- TmB3O6 in Ibam, No. 72: DFT-r2SCAN energy of formation -2.98 eV/atom
- Ti5Ge3 in P63/mcm, No. 193: DFT-r2SCAN least Grüneisen parameter of a zone-centre line above 50 cm⁻¹ 0.61, highest zone-centre line's Grüneisen parameter 1.61, highest zone-centre line's slope with pressure 4.40 cm⁻¹ per GPa, highest vibration at Γ, without the longitudinal shift 379 cm⁻¹, highest Raman-active line's slope with pressure 3.51 cm⁻¹ per GPa, bulk modulus under hydrostatic pressure 139 GPa
- PtGaIrSiS2 in P21, No. 4, (100)-oriented surface: DFT-r2SCAN surface energy 0.77 J/m2
- Nb4CP3 in P63/mmc: DFT-PBEsol density 6.87 g/cm³, energy above competing phases 27 meV/atom, states at Fermi level 0.29 per eV per atom
- Ba3Ta2Si2N8 in Pca21: DFT-r2SCAN volume 17.3 Å³/atom
- Ba8Be24O31 in P-6, No. 174: DFT-r2SCAN energy of formation -2.88 eV/atom
- ZnSc8Hf3Ti4N16 in R3m, No. 160: DFT-r2SCAN shear modulus 175 GPa, Young's modulus 421 GPa
- GaSe (gallium selenide) in Pnnm, No. 58: r²SCAN+rVV10 volume 23.8 Å³/atom; vs observed: GaSe (P63/mmc): volume = 24.13 Å³/atom (diffraction)
- SiSe2 (silicon diselenide) in I-42d, No. 122: DFT-HSE06 calculated least direct gap 3.53 eV, density 3.87 g/cm³, energy above competing phases 39 meV/atom; vs observed: SiSe2 (Ibam): density = 3.65 g/cm³
- Ir3Si in I4/mcm, No. 140: DFT-r2SCAN net moment 0.00 μB/atom
- La2Gd2Cu2TiO10 in P21/c: r²SCAN+U volume 12.6 Å³/atom
- YSi3 in I4/mmm, No. 139, (101)-oriented surface: DFT-r2SCAN work function 4.42 eV
- Li12Mg4Pd5Ge5Te3 in R3m, No. 160: r²SCAN+rVV10, for the best-conducting or the mean polarisation energy of the lowest plasmon for the best-conducting or the mean polarisation 1.98 eV
- In16O17 in Cm, No. 8: r²SCANh calculated band gap 1.91 eV
- Cs4Ag2Te3 in Pm, No. 6: r²SCAN+rVV10 density 4.42 g/cm³, energy above competing phases 102 meV/atom, cohesive energy 2.71 eV/atom
- Ga2Nb4O13 in C2/m: DFT-r2SCAN energy of formation -2.67 eV/atom
- NaAgSbAs in Pna21, temperature: 900, bands: hse06, carriers: electrons, doping: 19: strained cells' stresses (r²SCAN) longitudinal modulus, as AMSET was given it 70 GPa
- BeAl2SiN4 in I-4, No. 82: DD-RSH-CAM calculated excess of the least direct gap over the band gap by DD-RSH-CAM 0.00 eV
- AgI in F-43m: DFT-r2SCAN net moment 0.00 μB/atom
- Y2ThGe4Si8O4 in R-3m, temperature: 300: Boltzmann equation in r²SCAN mean lattice thermal conductivity at 300 K by the Boltzmann equation in r2SCAN 15.68 W/(m K), lattice thermal conductivity in r2SCAN at 300 K in the worst direction 5.76 W/(m K), ratio of the lattice thermal conductivity in r2SCAN at 300 K in the best direction to that in the worst 3.6, mean width of the phonons, as a share of their frequency, in r2SCAN at 300 K 1.0 %, share of the lattice thermal conductivity that is tunnelling between modes at 300 K by the Boltzmann equation in r2SCAN 1.94 %
- PbGdFeTiO6 in P21: HSE06, on the structure from r²SCAN, of the electrons alone, at long wavelengths birefringence in HSE06 0.044, refractive index in HSE06 2.407
- Sc4SiTe3 in P2/c, No. 13: DFT-r2SCAN density 5.02 g/cm³, energy above competing phases 5 meV/atom, cohesive energy 4.69 eV/atom, states at Fermi level 0.46 per eV per atom
- SrZn3Al2 in P6/mmm, No. 191: DFT-r2SCAN energy of formation -0.19 eV/atom
- Li5MgHf18N24 in Cmmm: DFT-r2SCAN width of the clear window above the lowest plasmon 0.48 eV, width of the hyperbolic range of photon energy 0.32 eV, chroma C* 40, lightness L* 46, redness a* 39, yellowness b* -10
- Hg2GaCl5 in P2/c, (010) surface: r²SCAN+rVV10 surface energy 0.16 J/m2
- NaAgGaAlO4 in P2/m, No. 10: DFT-HSE06 calculated band gap 3.30 eV
- Nb5S4 in I4/m, No. 87: DFT-r2SCAN density 6.33 g/cm³, energy above competing phases 12 meV/atom, cohesive energy 5.91 eV/atom, states at Fermi level 0.53 per eV per atom
- L10 PdZn in P4/mmm, No. 123, spin-orbit: if heavy: DFT-r2SCAN phonon-limited resistivity at 300 K along the best direction 2.66 μΩ cm, ratio of the highest to the lowest resistivity by direction 1.87, phonon-limited resistivity at 77 K by Ziman's formula in r2SCAN, with any correction for spin-orbit coupling 0.71 μΩ cm, rise of the phonon-limited resistivity with temperature at 300 K in r2SCAN, with any correction for spin-orbit coupling 0.352 % per K, Drude lifetime of the electrons at 300 K in r2SCAN, with any correction for spin-orbit coupling 23.0 fs, plasma energy in r2SCAN, with any correction for spin-orbit coupling 7.43 eV
- CsNiPb4 in I4/mcm: DFT-r2SCAN net moment 0.00 μB/atom
- InGeAsSe in R3m, No. 160, temperature: 300, bands: hse06, carriers: electrons, doping: 19: AMSET without the carriers' screening of phonons (r²SCAN's bands fitted to HSE06's, with spin-orbit coupling) mobility of electrons at 300 K by AMSET 473 cm²/(V s), mobility of electrons at 300 K by AMSET along the second-best axis 467 cm²/(V s), share of polar phonons in the pure crystal's scattering of electrons at 300 K 89 %, rate at which polar phonons scatter electrons in the pure crystal at 300 K 13.0 per ps, mobility with 10¹⁹ electrons per cm³ at 300 K by AMSET 225 cm²/(V s), conductivity with 10¹⁹ electrons per cm³ at 300 K by AMSET 360 S/cm
- TlPbMn2SeBr5 in P21/m, No. 11: r²SCAN+U+rVV10 density 6.00 g/cm³, energy above competing phases 10 meV/atom
- Lu3Au3Sb4 in I-43d, No. 220: DFT-r2SCAN volume 23.5 Å³/atom